DFT results

At the r2SCAN meta-GGA level, rhombohedral Rh3Mg2CaO8 in R3m shows a largest spin moment within a sphere of 0.17 μB.
According to r2SCAN+U, monoclinic SnNiLa2O6 in P21/c has a largest spin moment within a sphere of 1.71 μB and a best other order less best altermagnet of -0.4 meV per magnetic atom.
At the r2SCAN meta-GGA level, trigonal Fe2TiP2 in P-3m1 shows a largest spin moment within a sphere of 1.90 μB.
According to r2SCAN meta-GGA, tetragonal ZnMn5V4 in P4/mmm has a largest spin moment within a sphere of 3.31 μB.
According to r2SCAN meta-GGA, orthorhombic PdEuSb in Pnma has a largest spin moment within a sphere of 6.76 μB and a best other order less best altermagnet of -2.7 meV per magnetic atom.
According to r2SCAN meta-GGA, Ta2Cr4Al3C3 in C2/c has a largest spin moment within a sphere of 1.15 μB and a best other order less best altermagnet of -39 meV per magnetic atom.
At the r2SCAN+rVV10 level, NiMnFeS3 in P21/m shows a largest spin moment within a sphere of 3.73 μB.
At the r2SCAN meta-GGA level, Mn22NiC6 in Fm-3m shows a largest spin moment within a sphere of 3.49 μB.
At the r2SCAN meta-GGA level, YCo2AsN in Cmcm shows a largest spin moment within a sphere of 1.10 μB, a mean spin splitting in the top 1 eV of filled states of 0.052 eV, a mean spin splitting in the bottom 1 eV of empty states of 0.072 eV, a largest spin polarisation of a current of 8 % and a best other order less best altermagnet of 3.7 meV per magnetic atom.
According to r2SCAN meta-GGA, orthorhombic TcMg2CaN4 in Pmn21 has a largest spin moment within a sphere of 0.44 μB and a best other order less best altermagnet of -20 meV per magnetic atom.
According to r2SCAN meta-GGA, rhombohedral GdOF in R-3m has a largest spin moment within a sphere of 6.87 μB.
At the r2SCAN+U+rVV10 level, Rb2LiVI6 in C2/m shows a largest spin moment within a sphere of 2.01 μB.
According to r2SCAN meta-GGA, orthorhombic TiZr3Sb2 in Immm has a largest spin moment within a sphere of 0.82 μB.
As measured, Cu2V2O7 (Fdd2) has an ordered moment of 0.84 μB (for Cu, 5 K, neutron powder diffraction). According to r2SCAN+U, Cu2V2O7 in C2/m has a largest spin moment within a sphere of 0.71 μB.
At the r2SCAN meta-GGA level, tetragonal FeTa2B2 in P4/mbm shows a largest spin moment within a sphere of 2.19 μB, a mean spin splitting in the top 1 eV of filled states of 0.042 eV, a mean spin splitting in the bottom 1 eV of empty states of 0.065 eV, a largest spin polarisation of a current of 0.0 % and a best other order less best altermagnet of 20 meV per magnetic atom.
According to r2SCAN+U, orthorhombic NiBaF5 in Immm has a largest spin moment within a sphere of 0.91 μB.